compound & symmetry & case & experiment & method & atomic volume [Å^3/atom] \\
\hline
orthorhombic As2NbTa & #25 & - & - & DFT-r2SCAN & 17.5 \\
rhombohedral MgO6Sn2Zn & #146 & - & - & r2SCAN+rVV10 & 11.2 \\
B20 CoGe & P213 & - & - & MACE-MPA-0 (machine-learned potential) & 12.4 \\
monoclinic AsGa2P & #8 & +2% axial strain in the [001] direction & - & GFN1-xTB (tight binding) & 23.5 \\
tetragonal Ge7Nb4Ni4 & #139 & - & - & DFT-PBE & 14.6 \\
orthorhombic AsB2InSb2 & #44 & - & - & PET-OMat-S (machine-learned potential) & 21.4 \\
Cs2PtAuF6 & Fm-3m & - & - & SevenNet-l3i5 (machine-learned potential) & 19.4 \\
tetragonal vanadium dioxide & #141 & - & VO2 (P21/c): volume 9.79 Å³/atom (diffraction) & DFT-PBEsol & 10.6 \\
orthorhombic O6PbSr2Ti & #38 & - & - & SevenNet-l3i5 (machine-learned potential) & 14.4 \\
rhombohedral GeSi & #160 & ε_biax = -0.5% in the (11-20) plane & - & DFT-PBEsol & 21.1 \\
CsCl-type CaCd & - & - & - & DFT-PBEsol & 26.8 \\
tetragonal Pd2Si2Th & #139 & - & - & DFT-r2SCAN & 17.8 \\
rhombohedral CKNO & #160 & - & - & DFT (LDA) & 17.8 \\
B11 AgZr & - & - & volume 19.85 Å³/atom (diffraction) & PET-OMat-S (machine-learned potential) & 20.3 \\
orthorhombic O6Pb2SnTi & #25 & ε_biax = +0.8% in the (001) plane & - & DFT-PBE & 14.9 \\
LaTiO2Te & P4/mmm & - & - & SevenNet-0 (machine-learned potential) & 18.7 \\